Within vdW-DF3-opt1, MgIn2SiSe6 (space group R-3) is found to have a density of states within about 0.2 eV of the Fermi level of 0.101 states/eV per atom.
Ti4VIn3 (space group I4/mmm) (uniaxial strain ∥ [100]: +3%, transverse dimensions constant) was studied in DFT (LDA), where its density of states within about 0.2 eV of the Fermi level equals 0.665 states/eV per atom.
Within r²SCAN+rVV10, CTe2 (space group Cmce) (at 4 GPa) is found to have a density of states within about 0.2 eV of the Fermi level of 0.140 states/eV per atom.
Within vdW-DF3-opt1, Mn6O (space group P-31m) (-0.75% uniaxial strain parallel to [11-20]) is found to have a density of states within about 0.2 eV of the Fermi level of 1.125 states/eV per atom.
NbCdI4 (space group C2/m) was studied in r²SCAN+D3(BJ), where its density of states within about 0.2 eV of the Fermi level equals 0.758 states/eV per atom.
Within DFT-r2SCAN, anti-NiAs-type NbN (+1.12% shear, axes [0001] and [1-100]) is found to have a density of states within about 0.2 eV of the Fermi level of 0.180 states/eV per atom, a mean Fermi velocity of 4.544 10⁵ m/s, an energy relative to the unstrained cell of 0.869 meV/atom and a shear stress of 2.338 GPa.
Ni3Zn (space group I4/mmm) was studied in BEEF-vdW, where its density of states within about 0.2 eV of the Fermi level equals 0.901 states/eV per atom, its spin polarisation near the Fermi level equals -52.98 % and its largest spin moment on one atom equals 0.361 μB.
Within HSE03, D019 MoIr3 is found to have a density of states within about 0.2 eV of the Fermi level of 0.540 states/eV per atom.
Within DFT (LDA), Nb3Mo3PbGe (space group R3) is found to have a density of states within about 0.2 eV of the Fermi level of 0.456 states/eV per atom.
Ta5Rh (space group Cmmm) (uniaxial strain ∥ [100]: +3%, transverse dimensions constant) was studied in BEEF-vdW (remark: doubtful: the average over energy may be far from the value at the Fermi level itself, and can even change the other way), where its density of states within about 0.2 eV of the Fermi level equals 0.797 states/eV per atom.
Within MS0, La2CdSi2 (space group C2/m) is found to have a density of states within about 0.2 eV of the Fermi level of 0.357 states/eV per atom.
TaPt2Pd (space group Pmmn) (+1.6% isotropic strain within the (001) plane) was studied in r²SCAN+rVV10, where its density of states within about 0.2 eV of the Fermi level equals 0.430 states/eV per atom.
Zr2WCr2Mo (space group C2/m) was studied in DFT-PBEsol, where its density of states within about 0.2 eV of the Fermi level equals 0.597 states/eV per atom.
Within DFT-r2SCAN, VCr2Mn3 (space group P4/mmm) (+3.38% shear, axes [001] and [110]) is found to have a density of states within about 0.2 eV of the Fermi level of 1.218 states/eV per atom, an energy relative to the unstrained cell of 4.723 meV/atom and a shear stress of 3.919 GPa.
Within r²SCAN+rVV10, Mn3Ga2Si (space group Cmmm) is found to have a density of states within about 0.2 eV of the Fermi level of 0.408 states/eV per atom, a spin polarisation near the Fermi level of -21.75 % and a largest spin moment on one atom of 2.761 μB.
Within DFT-r2SCAN, Co5Fe2 (space group C2/m) is found to have a density of states within about 0.2 eV of the Fermi level of 0.683 states/eV per atom, a spin polarisation near the Fermi level of -60.85 % and a largest spin moment on one atom of 2.755 μB.
Within WC, ordered Ga0.5In1.5NSb (space group Pm) (+1.2% uniaxial strain parallel to [001]) (remark: doubtful: the average over energy may be far from the value at the Fermi level itself, and can even change the other way) is found to have a density of states within about 0.2 eV of the Fermi level of 0.310 states/eV per atom.
Within mBEEF, A15 Mo3Pt (5 GPa) is found to have a density of states within about 0.2 eV of the Fermi level of 0.974 states/eV per atom.
Within DFT-r2SCAN, InBAs2 (space group R3m) is found to have a density of states within about 0.2 eV of the Fermi level of 0.052 states/eV per atom.
Ti3TaTl2C2 (space group P3m1) (1.5 GPa) was studied in MS0, where its density of states within about 0.2 eV of the Fermi level equals 0.356 states/eV per atom.
Within vdW-DF-C09, TaPtS4 (space group P2/m) (lattice fixed to that of VPtS4) is found to have a density of states within about 0.2 eV of the Fermi level of 0.548 states/eV per atom.
ZrMoSe4 (space group Cm) was studied in optB88-vdW, where its density of states within about 0.2 eV of the Fermi level equals 0.585 states/eV per atom.
UAsTe (space group P4/nmm) (+4.5% isotropic strain within the (001) plane) was studied in AM05, where its density of states within about 0.2 eV of the Fermi level equals 2.926 states/eV per atom, its spin polarisation near the Fermi level equals 88.28 %, its largest spin moment on one atom equals 2.079 μB, its energy relative to the unstrained cell equals 33.28 meV/atom and its mean in-plane stress, positive in tension equals 5.188 GPa. Measurements on unstrained UAsTe (I4/mmm) find an ordered moment of 1.59 μB (for U, at liquid helium temperature, by neutron diffraction).
Within DFT (LDA), Zr2MnFeIr2Al2 (space group P-4m2) is found to have a density of states within about 0.2 eV of the Fermi level of 0.712 states/eV per atom, a spin polarisation near the Fermi level of -69.34 % and a largest spin moment on one atom of 0.829 μB.